With DFT-r2SCAN, we obtain for the lithium vanadium oxide Li3VO4 (#31) (remark: without LO-TO splitting) a highest Γ-point phonon frequency of 852 cm⁻¹. Experiment gives it a highest zone-centre phonon of 884 cm⁻¹ (powder, infrared absorption). Calculations on Cu4ZnFeGe2S8 (Amm2) with DFT-r2SCAN (remark: without LO-TO splitting) yield a highest Γ-point phonon frequency of 378 cm⁻¹. With DFT-r2SCAN, we obtain for Pb2Pd(SeO3)2Cl2 (#14) (remark: without LO-TO splitting) a highest Γ-point phonon frequency of 796 cm⁻¹. With r²SCAN+U, we obtain for the potassium nickel chloride KNiCl3 (#185) (remark: without LO-TO splitting) a highest Γ-point phonon frequency of 290 cm⁻¹. With DFT-r2SCAN, we obtain for La4As2O4S5 (#1) (remark: without LO-TO splitting) a highest Γ-point phonon frequency of 471 cm⁻¹. With DFT-r2SCAN, we obtain for SrLaMgTaO6 (#7) (remark: without LO-TO splitting) a highest Γ-point phonon frequency of 783 cm⁻¹. Calculations on CdVO3Cl (#62) with DFT-r2SCAN (remark: without LO-TO splitting) yield a highest Γ-point phonon frequency of 1044 cm⁻¹. Calculations on InO(OH) (#31) with DFT-r2SCAN (remark: without LO-TO splitting) yield a highest Γ-point phonon frequency of 2665 cm⁻¹.